Within HSE06, orthorhombic Cu<sub>2</sub>CdSiS<sub>2</sub>Se<sub>2</sub> in Fmm2 is found to have a mean atomic volume of 21.0 A^3/atom.

Within HSE06, tetragonal Nb<sub>7</sub>Mo in P4/mmm (-0.75% biaxial strain in the (110) plane) is found to have a mean atomic volume of 17.4 A^3/atom.

Within AM05+U, rhombohedral Pb<sub>4</sub>MgS<sub>2</sub>Se<sub>3</sub> in R-3m is found to have a mean atomic volume of 25.8 A^3/atom.

trigonal AuNi<sub>2</sub>InSb in P3m1 was studied in r2SCAN, where its mean atomic volume equals 17.0 A^3/atom.

Within HSE06+D3(BJ), ZrTiSe4 in P2/m (-2% uniaxial strain along [010]) is found to have a mean atomic volume of 21.7 A^3/atom. Experimentally, unstrained ZrTiSe4 (P2/m) has a volume of 23.13 Å³/atom (diffraction).

Within HSE06, rhombohedral Fe<sub>3</sub>CoSi<sub>4</sub> in R3 (remark: doubtful) is found to have a mean atomic volume of 11.1 A^3/atom.

Within PBEsol, trigonal Hf<sub>3</sub>FeCo<sub>2</sub> in P-3m1 is found to have a mean atomic volume of 15.2 A^3/atom.

orthorhombic Cs<sub>2</sub>MgSi in Cmcm was studied in PET-OMat-S (machine-learned potential), where its mean atomic volume equals 42.9 A^3/atom.

Within GFN1-xTB (tight binding), 2H-NbSe2 in P63/mmc is found to have a mean atomic volume of 17.8 A^3/atom. Experimentally, NbSe2 (P63/mmc) has a volume of 21.44 Å³/atom (diffraction).

Within r2SCAN, rhombohedral Y<sub>6</sub>WO<sub>12</sub> in R-3 is found to have a mean atomic volume of 13.5 A^3/atom. Experiment gives Y6WO12 (R-3) a volume of 13.48 Å³/atom (diffraction).

Within r2SCAN, orthorhombic MgZr<sub>6</sub>Al in Amm2 is found to have a mean atomic volume of 21.7 A^3/atom.

Within LAK, cubic NbPd<sub>7</sub> in Fm-3m (at 3 GPa) is found to have a mean atomic volume of 16.0 A^3/atom.

tetragonal MgIn<sub>2</sub>Se<sub>4</sub> in I-4 was studied in MACE-MPA-0+D3(BJ) (machine-learned potential), where its mean atomic volume equals 28.0 A^3/atom.

trigonal PbLa<sub>2</sub>Se<sub>3</sub> in P-3m1 was studied in vdW-DF3-opt2, where its mean atomic volume equals 28.6 A^3/atom.

trigonal Eu<sub>2</sub>H<sub>3</sub>I in P-3m1 was studied in SevenNet-l3i5 (machine-learned potential), where its mean atomic volume equals 18.8 A^3/atom.

Within r2SCAN+rVV10, triclinic C<sub>2</sub>H<sub>8</sub>ClNOSn in P-1 is found to have a mean atomic volume of 11.3 A^3/atom.

trigonal Ag<sub>2</sub>CrS<sub>2</sub>F in P-3m1 (spins parallel) was studied in GAM, where its mean atomic volume equals 18.0 A^3/atom.

cubic NaSrHfNbO<sub>6</sub> in F-43m was studied in HSE06, where its mean atomic volume equals 13.0 A^3/atom.

BaAl4 in I4/mmm was studied in SCAN, where its mean atomic volume equals 23.4 A^3/atom.

Within GFN1-xTB (tight binding), rhombohedral In<sub>2</sub>Ga<sub>5</sub>N<sub>7</sub> in R3m is found to have a mean atomic volume of 14.0 A^3/atom.

triclinic ordered TaGaOBr<sub>0.5</sub>Cl<sub>3.5</sub> in P1 was studied in rev-vdW-DF2, where its mean atomic volume equals 23.4 A^3/atom.

Within PET-OMat-S (machine-learned potential), monoclinic Cu<sub>2</sub>MnF<sub>6</sub> in C2/m is found to have a mean atomic volume of 12.3 A^3/atom.

monoclinic RuGaC in P2<sub>1</sub>/m was studied in r2SCAN, where its mean atomic volume equals 12.5 A^3/atom.

Ni3AlAg2Cu9 in Cm was studied in r2SCAN (remark: doubtful), where its mean atomic volume equals 12.2 A^3/atom.